Compound & Space group & Case & Functional & Remark & Result & experiment \\
\hline
CuGaSnSe$_{4}$ & I$\bar{4}$, no. 82 & - & DD-r2SCANH with spin-orbit coupling & - & excess of the least direct gap over the band gap by DD-r2SCANH 0.00 eV & - \\
Bi2In4O9 & Pbam & - & r²SCAN & - & volume 16 Å³/atom & - \\
(10$\bar{1}$0)-oriented Zr$_{5}$Al$_{3}$N surface & P6$_{3}$/mcm, no. 193 & - & the study of adsorption in HSE06+D4 (starting from r2SCAN's structures) & - & adsorption energy of H by HSE06+D4 -0.89 eV & - \\
Sc$_{5}$N$_{4}$ & R$\bar{3}$m, no. 166 & - & r2SCAN+rVV10 & - & elongation of the equilibrium shape 1; flatness of the equilibrium shape 1.08; share of the equilibrium shape on its main form of face 85 %; mean surface energy of the equilibrium shape 1.577 J/m²; formation energy of a 5 nm particle -1.826 eV per atom & - \\
MoRu$_{2}$ & C2/m, no. 12 & - & r²SCAN & - & bulk modulus 306 GPa & - \\
YRhIn$_{2}$ & Cmcm, no. 63 & neutral Y vacancy (V$_\text{Y}$), Y-rich & r²SCAN & - & formation energy 2.9 eV & - \\
KAg$_{2}$Te$_{2}$ & I4/mmm, no. 139 & neutral Ag vacancy (V$_\text{Ag}$) & r2SCAN+rVV10 & - & change of the net moment by a vacancy 0.00 μB & - \\
Ag$_{2}$In$_{2}$Se$_{3}$S & C2, no. 5 & Si-for-Se substitution (Si$_\text{Se}$) & r2SCAN+rVV10, against HSE06's band edges & - & defect's donor level, below the conduction-band bottom 1.02 eV; defect's acceptor level, above the valence-band top 0.78 eV; defect's deepest level, from the nearer band edge 0.38 eV & - \\
(0001)-oriented Hf$_{2}$Rh$_{3}$In$_{2}$ surface & R$\bar{3}$m, no. 166 & - & r²SCAN & - & surface energy 0.9 J/m2 & - \\
SrEr$_{2}$O$_{4}$ & Pnma, no. 62 & - & DD-r2SCANH & 4f levels left out & excess of the least direct gap over the band gap by DD-r2SCANH 0.00 eV & - \\
(321)-oriented Cu$_{3}$Ru$_{4}$O$_{12}$ surface & Im$\bar{3}$, no. 204 & - & r²SCAN & - & surface energy 1.5 J/m2 & - \\
In$_{2}$GeTe & I$\bar{4}$2d, no. 122 & - & HSEsol & - & net magnetic moment 0.0 μB/atom & - \\
(0001)-oriented BiPt$_{2}$Te$_{3}$ surface & P$\bar{3}$m1, no. 164 & slab: large & r²SCAN & - & adsorption energy of O by r2SCAN 1.603 eV; adsorption energy of OOH by r2SCAN 3.84 eV; adsorption energy of O less that of OOH by r2SCAN -2.24 eV & - \\
Ca$_{5}$Zn$_{3}$ & I4/mcm, no. 140 & - & r²SCAN & - & density 2.81 g/cm³; energy above competing phases -3 meV/atom; cohesive energy 2.05 eV/atom; states at Fermi level 0.93 per eV per atom & - \\
(111)-oriented Zr$_{3}$Ni$_{3}$C surface & Fd$\bar{3}$m, no. 227 & no spin & r²SCAN & - & surface energy 1.9 J/m2 & - \\
Ba4In2Te2Se5 & P4/mbm & - & r2SCAN+rVV10 & - & density 5.63 g/cm³; energy above competing phases -12 meV/atom; cohesive energy 4.23 eV/atom & - \\
YB$_{6}$ (yttrium hexaboride) & Pm$\bar{3}$m, no. 221 & - & r²SCAN & - & formation energy -0.5 eV/atom & - \\
(310)-oriented A15 Ta$_{3}$Sb surface & - & - & r²SCAN & - & surface energy 2.2 J/m2 & - \\
Cd2ZnS3 & Imm2 & - & evGW0 from r2SCAN & - & least direct gap by evGW0 2.78 eV & - \\
AgAu$_{5}$Si & P4/mmm, no. 123 & - & r²SCAN & - & bulk modulus 138 GPa & - \\
rutile TiO2 & P42/mnm & - & r²SCAN & - & shear modulus 121 GPa; Young's modulus 309 GPa & shear modulus = 108.1 GPa (rutile), Young's modulus = 283 GPa (rutile, ceramic) \\
Cu2HgIn2S5 & Cm & Rh on Hg's site & r2SCAN, against HSE06's band edges & - & defect's donor level, below the conduction-band bottom 0.47 eV; defect's deepest level, from the nearer band edge 0.27 eV; peak of the defect's emission 0.29 eV; defect's classical barrier to capture 0.11 eV & - \\
ThRuAsN & P4/nmm, no. 129 & - & r²SCAN & - & bulk modulus 115 GPa & - \\
Y$_{2}$Mo$_{3}$O$_{12}$ (yttrium molybdate) & C2/c, no. 15 & - & r2SCAN+U & - & formation energy -2.6 eV/atom & - \\
Fe$_{8}$Al$_{2}$Si & R$\bar{3}$m, no. 166 & - & r²SCAN & - & formation energy -0.2 eV/atom & - \\
orthorhombic Fe3 Si2 Tm1 & Pmmn, orthorhombic & - & r²SCAN & - & volume 14 Å³/atom & - \\
(113)-oriented CaCdSe$_{2}$ surface & P$\bar{4}$m2, no. 115 & - & r2SCAN+rVV10 & - & surface energy 0.6 J/m2 & - \\
SbS$_{2}$ & C2/m, no. 12 & - & HSE06 & - & calculated least direct gap 2.09 eV; calculated band gap with spin-orbit coupling 1.69 eV & - \\
γ-brass Ag$_{5}$Zn$_{8}$ & - & - & r²SCAN & - & volume 15 Å³/atom & volume = 15.62 Å³/atom (diffraction) \\
Sr3Cu3Zn & Cmcm & - & r²SCAN & - & shear modulus 19 GPa; Young's modulus 48 GPa & - \\
Ag$_{2}$ZnSiTe$_{4}$ & I$\bar{4}$2m, no. 121 & - & HSE06+D3 & - & formation energy -0.2 eV/atom & - \\
BaMg$_{2}$N$_{2}$ & P$\bar{3}$m1, no. 164 & - & r²SCAN & - & volume 16 Å³/atom & - \\